Computed values

We ran PET-OMAD-S (machine-learned potential) on GeSi3 (space group P3m1) (remark: without LO-TO splitting) and found that its highest-frequency Γ mode without LO–TO splitting is 484 cm⁻¹. Measurements on Si0.75Ge0.25 (diamond-type random alloy, Fd-3m) find a highest zone-centre phonon of 502 cm⁻¹ (film, 300 K, Raman scattering).

We ran PET-OMat-S (machine-learned potential) on NbTiSi4 (space group Amm2) (remark: without LO-TO splitting) and found that its highest-frequency Γ mode without LO–TO splitting is 437 cm⁻¹.

When Zr3TiN4 (space group P4/mmm) (under biaxial strain of +1.5% in the (001) plane, other dimensions fixed) is calculated with GGA-PBE (remark: without LO-TO splitting), the highest-frequency Γ mode without LO–TO splitting is 592 cm⁻¹.

When Ca2ZnMoO6 (space group I4/m) (on the lattice of Sr2ZnMoO6) is calculated with GGA-PBEsol (remark: without LO-TO splitting), the highest-frequency Γ mode without LO–TO splitting is 759 cm⁻¹.

When WMo3S8 (space group P-6m2) is calculated with GFN1-xTB (tight binding) (remark: doubtful: it relaxed to a cell whose proportions differ from the given one's by over 8%; without LO-TO splitting), the highest-frequency Γ mode without LO–TO splitting is 444 cm⁻¹.

We ran PBE+D3 on zinc-blende InN (remark: without LO-TO splitting) and found that its highest-frequency Γ mode without LO–TO splitting is 442 cm⁻¹. When InN (F-43m) is measured, the highest zone-centre phonon is 457 cm⁻¹ (film, Raman scattering).

We ran PET-OMat-S (machine-learned potential) on NiRh4Al5 (space group P4/m) (remark: without LO-TO splitting) and found that its highest-frequency Γ mode without LO–TO splitting is 369 cm⁻¹.

We ran PBE+D3(BJ) on Mg2PCl (space group R3m) (remark: without LO-TO splitting) and found that its highest-frequency Γ mode without LO–TO splitting is 406 cm⁻¹.

We ran GGA-PBE on Ga2CS (space group P3m1) (under biaxial strain of +3% in the (0001) plane, other dimensions fixed) (remark: without LO-TO splitting) and found that its highest-frequency Γ mode without LO–TO splitting is 605 cm⁻¹.

We ran GGA-PBEsol on Sc2InN3 (space group P-3m1) (remark: without LO-TO splitting) and found that its highest-frequency Γ mode without LO–TO splitting is 617 cm⁻¹.

When breithauptite (NiSb) (space group P63/mmc) is calculated with MACE-MPA-0 (machine-learned potential) (remark: without LO-TO splitting), the highest-frequency Γ mode without LO–TO splitting is 245 cm⁻¹.

When CSi3 (space group P-4m2) is calculated with GFN1-xTB (tight binding) (remark: without LO-TO splitting), the highest-frequency Γ mode without LO–TO splitting is 526 cm⁻¹.

We ran SevenNet-0 (machine-learned potential) on BaPbF2Br2 (space group R-3m) (remark: without LO-TO splitting) and found that its highest-frequency Γ mode without LO–TO splitting is 210 cm⁻¹.

When HgSe (space group P3221) is calculated with PET-OMAD-S (machine-learned potential) (remark: without LO-TO splitting), the highest-frequency Γ mode without LO–TO splitting is 214 cm⁻¹. Measurements on HgSe (F-43m) find a highest zone-centre phonon of 133 cm⁻¹ (90 K, Raman scattering).

We ran MACE-MPA-0 (machine-learned potential) on V13Co3 (space group P4/mmm) (remark: without LO-TO splitting) and found that its highest-frequency Γ mode without LO–TO splitting is 265 cm⁻¹.

We ran GGA-PBEsol on AlN (space group F-43m) (+1% (111) biaxial strain) (remark: without LO-TO splitting) and found that its highest-frequency Γ mode without LO–TO splitting is 643 cm⁻¹. In experiments on AlN (F-43m), the highest zone-centre phonon is 646 cm⁻¹ (film, infrared spectroscopic ellipsometry).

We ran BLYP+D3 on wurtzite InP (remark: without LO-TO splitting) and found that its highest-frequency Γ mode without LO–TO splitting is 316 cm⁻¹. In the lab, InP (F-43m) shows a highest zone-centre phonon of 304 cm⁻¹ (at room temperature, by Raman scattering, on a single crystal).

When Zr3Si3N8 (space group C2) is calculated with MACE-MPA-0 (machine-learned potential) (remark: without LO-TO splitting), the highest-frequency Γ mode without LO–TO splitting is 761 cm⁻¹.

We ran GGA-PBE on NbMo2 (space group P-3m1) (+3% shear strain between [1-100] and [0001]) (remark: without LO-TO splitting) and found that its highest-frequency Γ mode without LO–TO splitting is 236 cm⁻¹.

When a nanosheet of MoSe2 (εyy = +2%, other strain components zero, y in-plane and ⊥ shortest lattice vector) is calculated with PET-OMAD-S (machine-learned potential) (remark: without LO-TO splitting), the highest-frequency Γ mode without LO–TO splitting is 353 cm⁻¹.

We ran MACE-MPA-0+D3(BJ) (machine-learned potential) on HfSSe (space group P3m1) (-3.6% (0001) biaxial strain) (remark: without LO-TO splitting) and found that its highest-frequency Γ mode without LO–TO splitting is 332 cm⁻¹.

We ran MACE-MPA-0+D3(BJ) (machine-learned potential) on La2YAlO6 (space group P3m1) (remark: without LO-TO splitting) and found that its highest-frequency Γ mode without LO–TO splitting is 642 cm⁻¹.

We ran MACE-MPA-0 (machine-learned potential) on Ga2AsSb (space group P3m1) (remark: without LO-TO splitting) and found that its highest-frequency Γ mode without LO–TO splitting is 228 cm⁻¹.

When Rh3Cu (space group Pmmm) is calculated with AM05 (remark: without LO-TO splitting), the highest-frequency Γ mode without LO–TO splitting is 248 cm⁻¹.

When SiSn (space group Pmma) (-1.6% biaxial strain in the (001) plane) is calculated with LDA (remark: without LO-TO splitting), the highest-frequency Γ mode without LO–TO splitting is 433 cm⁻¹.

When rock-salt InAs is calculated with PW91 (remark: without LO-TO splitting), the highest-frequency Γ mode without LO–TO splitting is 105 cm⁻¹. In experiments on InAs (F-43m), the highest zone-centre phonon is 221.8 cm⁻¹ (polycrystal, 295 K, micro-Raman).

When a nanosheet of IrO2 (ε_biax = +0.5% in plane) is calculated with r²SCAN (remark: without LO-TO splitting), the highest-frequency Γ mode without LO–TO splitting is 555 cm⁻¹.

We ran PET-OMAD-S (machine-learned potential) on In2GaN2Sb (space group P3m1) (remark: without LO-TO splitting) and found that its highest-frequency Γ mode without LO–TO splitting is 545 cm⁻¹.

We ran r²SCAN on TiSi (space group Cmmm) (+1% (010) biaxial strain) (remark: without LO-TO splitting) and found that its highest-frequency Γ mode without LO–TO splitting is 357 cm⁻¹.

When ZrSnO4 (space group Cmmm) (in the GeSnO4 lattice) is calculated with SevenNet-l3i5 (machine-learned potential) (remark: without LO-TO splitting), the highest-frequency Γ mode without LO–TO splitting is 935 cm⁻¹.

We ran SevenNet-0 (machine-learned potential) on BaCaHf2O6 (space group Pmm2) (remark: without LO-TO splitting) and found that its highest-frequency Γ mode without LO–TO splitting is 750 cm⁻¹.

We ran PET-OMat-S (machine-learned potential) on Ru4GeSi3 (space group R3) (remark: without LO-TO splitting) and found that its highest-frequency Γ mode without LO–TO splitting is 420 cm⁻¹.